{"compound": "FePS3", "system": "neutral P vacancy in a sheet, 30-atom cell", "method": "DFT (LDA)", "EA [eV]": 4.90}
{"compound": "hexagonal diamond Sn", "space_group": "P63/mmc", "system": "(0001) surface, 15.2 Å film, hydrogen-capped", "method": "DFT-PBEsol", "EA [eV]": 4.39}
{"compound": "Sb2SeTe2", "system": "neutral Te on the Se site (Te_Se) in a sheet, 35 atoms/cell", "method": "DFT-PBEsol", "remark": "doubtful", "EA [eV]": 4.58}
{"compound": "Br5Mg4P", "space_group": "P-62m", "system": "(10-10) surface, 6.8 Å thin film", "method": "DFT-r2SCAN", "EA [eV]": 2.83}
{"compound": "indium gallium phosphide (InGaP2)", "space_group": "P3m1", "system": "(11-20) surface, 6.0 Å thin film", "method": "DFT-PBEsol", "EA [eV]": 4.50}
{"compound": "α-germanium selenide", "space_group": "Pnma", "system": "two-dimensional crystal, 1 ML", "method": "DFT (LDA)", "EA [eV]": 3.70, "expt.": "GeSe (Pnma): electron affinity = 4.27 eV (ionisation energy less the band gap)"}
{"compound": "sodium silver indium sulfide (Na2AgIn3S6)", "space_group": "C2/m", "system": "(010) surface, 17.0 Å thin film", "method": "HSE06@PBE", "EA [eV]": 3.44}
{"compound": "hafnium tin oxide (HfSnO4)", "space_group": "Cmmm", "system": "(010) surface, 6.8 Å thin film", "method": "DFT-PBE", "EA [eV]": 5.05}
{"compound": "magnesium zinc oxide (MgZnO2)", "space_group": "P3m1", "system": "(11-20) surface, 9.9 Å thin film", "method": "PBE0@PBE", "EA [eV]": 3.12}
{"compound": "C2GeSi2Sn", "space_group": "Cm", "system": "(010) surface, 3.4 Å thin film", "method": "DFT-PBEsol", "EA [eV]": 3.75}
{"compound": "GeSc2Se2Te2", "space_group": "Imm2", "system": "(100) surface, 5.6 Å thin film", "method": "DFT-PBEsol", "EA [eV]": 4.19}
{"compound": "magnesium zinc oxide (Mg2ZnO3)", "space_group": "C2/m", "system": "(001) surface, 5.7 Å thin film", "method": "vdW-DF-C09", "EA [eV]": 3.53}
{"compound": "wurtzite aluminum nitride", "space_group": "P63mc", "system": "(10-10) surface, 8.1 Å thin film", "method": "DFT-PBE", "EA [eV]": 3.06, "expt.": "AlN (wurtzite, P63mc): electron affinity = 1.9 eV (298 K)"}
{"compound": "molybdenum disulphide (MoS2)", "system": "two-dimensional crystal", "method": "DFT-PBE", "EA [eV]": 4.17}
{"compound": "wurtzite gallium phosphide", "space_group": "P63mc", "system": "(10-10) surface, 10.1 Å thin film", "method": "DFT-PBE", "EA [eV]": 3.79, "expt.": "GaP (cubic, F-43m): electron affinity = 3.8 eV"}
{"compound": "beta-gallium(II) sulfide", "system": "two-dimensional crystal, 4L", "method": "PBE+rVV10L", "EA [eV]": 4.03}